First-principles data

MgO3Si ilmenite / GGA-PBEsol / calculated bandgap: 6.0 eV [lab value: MgO3Si (enstatite, Pbca): band gap 8.8 eV (300 K, normal-incidence specular reflectance)]
Mo2S3Se (R3m) / PBE+D3(BJ) / calculated bandgap: 0.7 eV [lab value: Mo2S3Se (alloy, P63/mmc): optical gap 1.79 eV (1 layer, photoluminescence)]
CdSSeZn (P3m1), -2.4% uniaxial strain along [0001] / GW (G0W0 from PBE) / calculated bandgap: 1.7 eV [lab value: Cd0.5Zn0.5S0.5Se0.5 (wurtzite, P63mc): band gap 2.43 eV (film, 300 K, optical transmission)]
BaNa2S2 (P-3m1) / HSE06@PBE / calculated bandgap: 4.0 eV
CdO6Sr2Te (C2/m), on the lattice of Sr2MgTeO6 / PBE0@PBE / calculated bandgap: 4.6 eV [lab value: unstrained CdO6Sr2Te (P21/c): band gap 3.8 eV (powder, diffuse reflectance)]
zinc blende AsGa / PBE+D3 / calculated bandgap: 0.3 eV [lab value: band gap 1.43 eV (zincblende)]
Pb2S2SeSn2Te (Pmm2) / GGA-PBE / calculated bandgap: 0.0 eV
cristobalite-type BO4P / GW (G0W0 from PBEsol) / calculated bandgap: 10.6 eV
IrPtW2 (Pmm2), +3% uniaxial strain along [010] / LDA / calculated bandgap: 0.0 eV
KInTe2 (I4/mcm), +3% biaxial strain in the (110) plane / HSE06@PBE / calculated bandgap: 1.7 eV
ordered Si0.5Ge0.5 (P-6m2), at 1 GPa / HSE / calculated bandgap: 0.7 eV [lab value: Si0.5Ge0.5 (alloy, amorphous): optical gap 1.45 eV (film, hydrogenated a-Si,Ge:H, about 50 at.% Ge, glow discharge, Tauc plot)]
ordered Zr0.75Hf0.25O2 (P-4m2), +2.25% biaxial strain in the (001) plane, other dimensions held / GW (G0W0 from PBE) / calculated bandgap: 5.3 eV
Ru3Co (Imm2), +3% uniaxial strain along [010], other dimensions held / LDA / calculated bandgap: 0.0 eV
HfO8SiSn2 (Pmmm), +1% biaxial strain in the (001) plane / GGA-PBE / calculated bandgap: 1.4 eV
cubic CdTe / HSE / calculated bandgap: 1.4 eV [lab value: band gap 1.5 eV (zinc blende)]
3C-SiC (F-43m), +1.2% uniaxial strain along [001] / GFN1-xTB (tight binding) / calculated bandgap: 1.9 eV [lab value: unstrained SiC (F-43m): band gap 2.42 eV (2 K)]
GeHf2O8Si (Cmm2) / GGA-PBE / calculated bandgap: 2.6 eV
orthorhombic Ca3Mn2O7 (Cmc21), +3% uniaxial strain along [001] / GGA-PBEsol / calculated bandgap: 0.5 eV [lab value: unstrained Ca3Mn2O7 (Cmc21): band gap 1.29 eV (polycrystal, 295 K, diffuse reflectance)]
BiO4V (P-4m2), at 20 GPa / WC / calculated bandgap: 0.0 eV
MgO3Zn2 (P63mc) / HSE / calculated bandgap: 3.0 eV [lab value: MgO3Zn2 (alloy, P63mc): band gap 3.99 eV (film, optical transmission)]
ordered Si0.5Ge0.125Sn0.375 (P2), +0.75% shear strain between [001] and [010] / TPSS / calculated bandgap: 0.0 eV
DyO8V2Y (I-4), on the lattice of YInV2O8 / GGA-PBEsol / calculated bandgap: 0.0 eV
wurtzite SZn (P63mc), -2.4% uniaxial strain along [11-20] / GGA-PBE / calculated bandgap: 2.2 eV [lab value: unstrained SZn (2H, P63mc): band gap 3.91 eV (2 K, gap at Gamma)]
CoMnNi6 (R-3m), at 8 GPa / LDA / calculated bandgap: 0.0 eV